Computed values

- ordered ScSb0.2P0.8 [Immm, no. 71], keeping the Y5SbP4 lattice: DFT (r2SCAN) mean density of states in a window of roughly ±0.2 eV centred on E_F 0.119 states/eV per atom
- HfGe2 [Cmcm]: DFT (PBEsol) mean density of states in a window of roughly ±0.2 eV centred on E_F 0.267 states/eV per atom
- Ge5Sn [P3m1]: GFN1-xTB (tight binding) V/N 25.6 Å³ per atom
- SnCa6Se2S6 [Fm-3m, no. 225]: TPSS electron effective mass m* 0.38 m_0
- GaAgC4N4 [P-43m, no. 215]: hybrid DFT (HSE06) theoretical bandgap energy 5.75 eV
- ZrNbTi2N4 [Pmm2]: DFT (r2SCAN) V/N 10.4 Å³ per atom
- Sr2SiO4 [P21/m, no. 11]: r²SCAN+rVV10 electron effective mass m* 0.46 m_0
- WP [P63/mmc, no. 194], initial structure: NiAs type: optB88-vdW V/N 14.8 Å³ per atom; vs measured: WP (Pnma): volume = 14.39 Å³/atom (diffraction)
- ZnPt3Sc2 [P-3m1, no. 164]: HISS+SOC theoretical bandgap energy 0.00 eV
- Co2B [I4/mcm, no. 140], ε_biax = +0.8% in the (001) plane: hybrid DFT (HSE06) (remark: without LO-TO splitting) maximum zone-center phonon frequency (no LO-TO splitting) 694 cm^-1
- FeRuTiGe [F-43m, no. 216], uniaxial strain ∥ [001]: +1.5%: HISS V/N 12.7 Å³ per atom
- GaZn2Ti3 [P4/mmm, no. 123]: DFT (r2SCAN) heat of formation -0.33 eV atom⁻¹
- InIBr2 [Cm]: r²SCAN+D3(BJ) (remark: doubtful) electron effective mass m* 1.04 m_0
- wurtzite ZnO: Tersoff (force field) wavenumber of the lowest-lying optical phonon at the Brillouin zone centre (negative if imaginary) 115.8 cm^-1
- TaRbF6 [Fm-3m, no. 225], uniaxial strain ∥ [001]: +1%: DFT (r2SCAN) theoretical bandgap energy 7.27 eV
- Nb2LuLaO8 [Cm, no. 8], ε_biax = +1% in the (001) plane: DFT (r2SCAN) (remark: without LO-TO splitting) maximum zone-center phonon frequency (no LO-TO splitting) 862 cm^-1
- BaHfSb2 [R-3m]: SCAN theoretical bandgap energy 0.00 eV
- MnMg3Se2Te2 [R3m, no. 160]: TM (remark: not the ground state) harmonic average of the effective mass of holes over crystal directions 0.379 m_0, maximum site-projected spin moment 4.315 μB
- Bi2InTlS4 [R-3m, no. 166], 1/1 superlattice: mBEEF heat of formation -0.36 eV atom⁻¹
- SnThRbCsS4 [P2/m, no. 10]: DFT (PBEsol) Debye temperature from elastic constants 226.7 K
- IrRuMnNb [F-43m, no. 216], ε_biax = -0.5% in the (111) plane: DFT-LDA magnetic moment per atom 1.18 μB per atom
- ZnRh2Ba2 [R-3m, no. 166]: hybrid DFT (HSE06) heat of formation -0.39 eV atom⁻¹
- orthorhombic PtSi [Pnma]: DFT (r2SCAN) (remark: without LO-TO splitting) maximum zone-center phonon frequency (no LO-TO splitting) 411 cm^-1
- AgMg3Zn2 [Amm2]: DFT-LDA wavenumber of the lowest-lying optical phonon at the Brillouin zone centre (negative if imaginary) 101.4 cm^-1
- Ga5Zr3 [Pmmm, no. 47]: r²SCAN+SOC heat of formation -0.59 eV atom⁻¹
- ZrMgN2 [R-3m, no. 166], ε_biax = -1% in the (0001) plane: MACE-MPA-0+D3(BJ) (machine-learned potential) E_strain 3.437 meV atom⁻¹, average in-plane stress (tensile positive) -4.963 GPa
- CsC4N3 [P-1, no. 2]: DFT (PBEsol) K_0 9 GPa
- Cu2InAlSeS3 [P1]: HISS electron effective mass m* 0.22 m_0
- CuMo3Ti4 [Pmmm, no. 47]: MACE-MPA-0 (machine-learned potential) K_0 133 GPa
- SnCdPbSe3 [P3m1, no. 156]: DFT (r2SCAN) (remark: without LO-TO splitting) maximum zone-center phonon frequency (no LO-TO splitting) 160 cm^-1
- M'-YTaO4 [P2/c]: DFT (r2SCAN) (remark: without LO-TO splitting) maximum zone-center phonon frequency (no LO-TO splitting) 815 cm^-1; vs measured: highest zone-centre phonon = 818 cm⁻¹ (M' (modified monoclinic), powder, Raman-active modes only, Raman spectroscopy)
- ordered In0.5Al0.5BP2 [Pmm2, no. 25]: DFT (PBEsol) K_0 108 GPa